Simulation summary

Task: estimate the DFT-PBEsol result for Ni substituting for Ag in BaAgSb (P63/mmc) (1 in 8) (remark: doubtful: the moment doesn't fit the electron count, so bands are partly filled on this k-mesh).
Answer: net μ_spin per cell 0.531 μB and largest local magnetic moment (spin contribution) 0.228 μB

Task: estimate the WC result for cubic ordered Li2BeSn0.75Ge0.25 (P-43m) (remark: doubtful: it includes the strain energy of another functional's geometry).
Answer: ΔH_mix relative to Li2BeSn (F-43m) and Li2BeGe (F-43m) 7.470 meV/atom

Q: What does M06-SX give for triclinic H2AlCl5 (P1)?
A: The theoretical E_gap is 6.99 eV.

Q: What does BEEF-vdW give for a Bi(Se) center in B3 BeSe (1 out of 27)?
A: The ΔE_sub is 4.18 eV.

Q: What does DFT-r2SCAN give for triclinic MnAc2O2Se2 (P-1)?
A: The largest local magnetic moment (spin contribution) is 4.140 μB.

Task: estimate the DFT-PBEsol result for a Co(Nb) center in monoclinic Nb2O5 (C2/m) (25% Co-doped) (remark: doubtful: the cells may be in different spin or electronic states, so their differences needn't come from the stated change).
Answer: average bond length at the dopant site (5 nearest neighbors) 1.773 angstrom and relative change in volume per atom -10.37 %

Task: estimate the DFT-HSE06 result for a neutral Ba interstitial in BaAuSbTe3 (P21/m) (24-atom cell).
Answer: theoretical maximum gap around the Fermi energy 0.236 eV and theoretical energy of the lowest unoccupied state relative to the highest occupied state 0.236 eV

Q: What does DFT-r2SCAN give for the (010) surface of orthorhombic Al5Cu2CoRh2 (Amm2) (d_slab = 4.2 Å)?
A: The mean density of states in a window of roughly ±0.2 eV centred on EF is 0.459 states/eV per atom, the electron spin polarization in an energy window around EF is -1.50 % and the largest local magnetic moment (spin contribution) is 1.272 μB.

Q: What does DFT-PBEsol give for the (10-10) surface of hexagonal GaIr3Hf3Ge2 (P-62m) (d_slab = 22.5 Å)?
A: The vacuum work function is 4.14 eV.

Task: estimate the DFT-r2SCAN result for In substituting for Cu (site 1 of 2) in Cu3Nb2O8 (P-1) (1 in 6) (remark: not the ground state).
Answer: largest local magnetic moment (spin contribution) 0.669 μB

Q: What does DFT-PBEsol give for the (110) surface of CsHO (Pnma) (9.2 Å film)?
A: The IP is 3.77 eV.

Q: What does HISS give for tetragonal ordered Ge0.8Si0.2 (I4_1/amd)?
A: The theoretical min. direct gap is 1.188 eV.
As measured, Ge0.8Si0.2 (hexagonal (lonsdaleite, 2H) random alloy, P63/mmc) has a band gap of 0.57 eV (nanostructure, 4 K, photoluminescence).

Task: estimate the HSEsol result for a slab model of the (11-20) surface of ordered InP0.75As0.25 (~10 Å thick ({110} of the parent cubic lattice)).
Answer: theoretical E_gap 1.51 eV

Q: What does vdW-DF3-opt2 give for the (110) surface of Sr2PdNiAs4 (Amm2) (7.8 Å film) (remark: doubtful: it includes the strain energy of another functional's geometry)?
A: The surface energy per unit area is 0.91 J/m^2.

Q: What does SevenNet-l3i5 (machine-learned potential) give for AuCu3-type Pt3Tm?
A: The average volume per atom is 17.1 Å³ per atom.
In the lab, it shows a volume of 16.48 Å³/atom (diffraction).

Task: estimate the optPBE-vdW result for the (001) surface of tetragonal Zn4Ni2Y (P4_2/mnm) (d_slab = 10.1 Å).
Answer: vacuum work function 4.37 eV

Task: estimate the r2SCAN+SOC result for a neutral v(Cu) center in orthorhombic CuAsSe (Pnma) (24 atoms per supercell).
Answer: mean density of states in a window of roughly ±0.4 eV centred on EF 0.213 states/eV per atom

Task: estimate the r2SCAN+rVV10+SOC result for Mg substituting for Ti in ZrTiTe4 (P2/m) (1 in 4).
Answer: mean density of states in a window of roughly ±0.4 eV centred on EF 0.292 states/eV per atom

Q: What does PET-OMAD-S (machine-learned potential) give for CaAuBi2 (I4/mmm)?
A: The average volume per atom is 25.8 Å³ per atom.

Q: What does DFT-r2SCAN give for a neutral Cr vacancy (site 2 of 3) in NbCrCo (Amm2) (36-atom cell, from the pure elements)?
A: The formation energy E_f is 1.85 eV.

Task: estimate the DFT-r2SCAN result for a neutral Ge(Te) center (next to 3 Sb) in a sheet of GeSb2Te4 (28 atoms per supercell) (remark: doubtful).
Answer: vacuum work function 5.22 eV

Q: What does DFT-r2SCAN give for a Bi(Se) center (site 7 of 7) in a sheet of ordered SnS0.25Se1.75 (1 out of 21) (remark: doubtful)?
A: The ΔE_sub is 1.84 eV.

Q: What does DFT-r2SCAN give for tetragonal GaZn3Pt4Ca2 (P-4m2)?
A: The mean density of states in a window of roughly ±0.4 eV centred on EF is 0.312 states/eV per atom.

Task: estimate the DFT-HSE06 result for the (001) surface of ScAgTe2 (P-421m) (13.7 Å film).
Answer: IP 5.49 eV

Task: estimate the DFT (LDA) result for a 2D slab of monoclinic TeSe2 (C2) (3-layer stack).
Answer: theoretical E_gap 1.14 eV

Q: What does DFT-r2SCAN give for a neutral v(Te) center (site 3 of 3) in orthorhombic Zn2MgTe3 (Cmc2_1) (24-atom simulation cell, with respect to the elemental phases)?
A: The formation energy E_f is 3.57 eV.

Task: estimate the DFT-r2SCAN result for Cd2HgS2Se (I-4m2).
Answer: lattice parameter along the a axis 4.239 angstrom and length of lattice vector c 17.90 angstrom

Task: estimate the MVS result for tetragonal Ni2PtW (I-4m2).
Answer: mean density of states in a window of roughly ±0.4 eV centred on EF 0.630 states/eV per atom

Q: What does DFT-r2SCAN give for trigonal Bi2SrO6 (P-31m)?
A: The lattice parameter along the a axis is 5.572 angstrom and the length of lattice vector c is 5.366 angstrom.
In experiments on it, a = 5.541, c = 5.34 Å (diffraction).

Task: estimate the HSE06+D3(BJ) result for a neutral S(Sn) center (site 2 of 2) in trigonal Sn2Hf3S3Se7 (P3m1) (45 atoms per supercell).
Answer: theoretical maximum gap around the Fermi energy 1.381 eV and theoretical energy of the lowest unoccupied state relative to the highest occupied state 1.381 eV

Q: What does OFR2 give for monoclinic Al2Pt7CaSr2 (C2/m)?
A: The mean density of states in a window of roughly ±0.4 eV centred on EF is 0.402 states/eV per atom.

Task: estimate the sX-LDA result for a slab model of the (100) surface of SrS3 (≈13 Å thick, S → O substitution at the outermost S sites) (remark: doubtful: the cells may differ in a second way, such as a distortion that only some of them made, so their differences needn't come from the stated change).
Answer: theoretical E_gap 2.38 eV